{"formula": "LuBiTa2O8", "sg": "C2, no. 5", "xc": "DFT-r2SCAN", "density [g/cm³]": 9.68, "E_hull (compound itself excluded from the hull) [meV per atom]": 35, "atomization energy per atom [eV per atom]": 6.71}
{"formula": "LiLuI4", "sg": "P2/c, no. 13", "xc": "DFT-r2SCAN", "magnetic moment per atom [Bohr magnetons per atom]": 0.00}
{"formula": "MgZn3S4", "sg": "P-43m, no. 215", "lab value": "Zn0.75Mg0.25S (alloy, P63mc): band gap = 3.95 eV (film, 300 K, optical transmission)", "xc": "r2SCANh", "computed minimum direct band gap [eV]": 3.60, "density [g/cm³]": 3.56, "E_hull (compound itself excluded from the hull) [meV per atom]": 19}
{"formula": "Ba2H2O", "sg": "P-3m1, no. 164", "xc": "DFT-HSE06", "computed minimum direct band gap [eV]": 3.79}
{"formula": "NaCrF3", "sg": "C2/c", "xc": "r2SCAN+U", "volume per atom [A^3/atom]": 13.1}
{"formula": "Co3RhN", "sg": "Pm-3m", "xc": "DFT-r2SCAN", "density [g/cm³]": 9.16, "E_hull (compound itself excluded from the hull) [meV per atom]": 69, "atomization energy per atom [eV per atom]": 4.82, "DOS at EF [per eV per atom]": 0.95}
{"formula": "Ba2Ge", "sg": "Pnma, no. 62", "xc": "DFT-HSE06", "magnetic moment per atom [Bohr magnetons per atom]": 0.00}
{"formula": "TlAlO3", "sg": "Pnma", "xc": "DFT-HSE06", "formation energy from the elements [eV per atom]": -1.80}
{"formula": "TbCr2Si2", "sg": "I4/mmm, no. 139", "xc": "DFT-r2SCAN", "remark": "4f moments left out", "largest atomic magnetic moment [μ_B]": 2.89, "net magnetization [T]": 0.00, "magnitude of the spin polarization at the Fermi level [%]": 0.0, "E(lowest non-FM order) − E(FM) [meV per magnetic atom]": -337}
{"formula": "Fe2ScOsO8", "sg": "Cmmm", "xc": "r2SCAN+U", "density [g/cm³]": 6.00, "E_hull (compound itself excluded from the hull) [meV per atom]": 59}
{"formula": "HfFe2Si2", "sg": "Pbcm, no. 57", "xc": "DFT-r2SCAN", "density [g/cm³]": 8.75, "E_hull (compound itself excluded from the hull) [meV per atom]": -15, "atomization energy per atom [eV per atom]": 5.54, "DOS at EF [per eV per atom]": 0.49}
{"formula": "Y5Mg3", "sg": "P4/mmm", "xc": "DFT-PBE", "volume per atom [A^3/atom]": 28.9}
{"formula": "CoSeO3·H2O", "sg": "P-1, no. 2", "xc": "r2SCAN+U", "largest atomic magnetic moment [μ_B]": 2.54, "net magnetization [T]": 0.00, "E(lowest non-FM order) − E(FM) [meV per magnetic atom]": -3}
{"formula": "AgCrF4", "sg": "Fdd2, no. 43", "xc": "r2SCAN+U", "largest atomic magnetic moment [μ_B]": 2.34, "net magnetization [T]": 0.00, "E(lowest non-FM order) − E(FM) [meV per magnetic atom]": -4}
{"formula": "Li2IrAuZn2", "sg": "P-3m1, no. 164", "xc": "DFT-r2SCAN", "shear modulus μ [GPa]": 30, "elastic modulus [GPa]": 82}
{"formula": "SrHBr", "sg": "P4/nmm, no. 129", "xc": "DFT-r2SCAN", "formation energy from the elements [eV per atom]": -1.61}